Simulation summary

## La2FeBiO6 (R-3)
revPBE results
remark: not the ground state; doubtful: the gap is so narrow that the bands may be inverted
mean electron mass: 0.97 electron masses

## SnSr$_2$S$_4$ (Ama2, no. 40), +2.4% biaxial strain in the (010) plane, other dimensions held
PBEsol results
hole mass (harmonic mean over directions): 0.827 m_e
energy relative to the unstrained cell: 8.367 meV/atom
mean in-plane stress, positive in tension: 2.085 GPa

## Ir$_6$WNb (P$\bar{6}$m2, no. 187), -2% uniaxial strain along [0001]
optB86b-vdW results
calculated band gap: 0.00 eV

## ZnCu$_3$NiCo$_3$ (P$\bar{6}$m2, no. 187)
PET-OMat-S (machine-learned potential) results
energy of formation: 0.08 eV per atom

## NaAuO (Cmme)
PBEsol results
bulk modulus: 47 GPa

## Mn$_2$Sc Laves phase
PBEsol results
energy of formation: -0.18 eV per atom

## TaSe$_2$ (R$\bar{3}$m, no. 166)
PBE+D3(BJ) results
density of states within about 0.2 eV of the Fermi level: 0.523 states/eV per atom
mean Fermi velocity: 5.319 10⁵ m/s
Drude plasma energy (mean over directions): 4.473 eV
Drude plasma energy (in the basal plane): 5.233 eV
Drude plasma energy (along c): 2.291 eV
resistivity times mean free path, ρλ (mean over directions): 14.28 10⁻¹⁶ Ω m²
experiment: TaSe2 (P63/mmc): plasma energy = 0.746 eV (along c, from the spectral weight below 2,000 cm⁻¹, by infrared reflectivity, on a single crystal)

## MnCa$_3$O$_4$ (C2/m, no. 12), -0.5% biaxial strain in the (010) plane
PBEsol results
net moment: 0.62 μB per atom

## Nb$_2$ZnCdSe$_7$ (C2, no. 5)
PBE results
calculated smallest direct gap: 0.477 eV

## AgCuAl3 (Cm)
EAM (force field) results
remark: doubtful: it relaxed to a cell whose proportions differ from the given one's by over 8%
bulk modulus: 113 GPa

## Mn$_2$LaGe$_2$ (I4/mmm, no. 139), +2.25% shear strain between [001] and [100]
PBE results
calculated band gap: 0.00 eV

## HfSTe (P3m1, no. 156)
r²SCAN+rVV10 results
volume: 26.5 Å³ per atom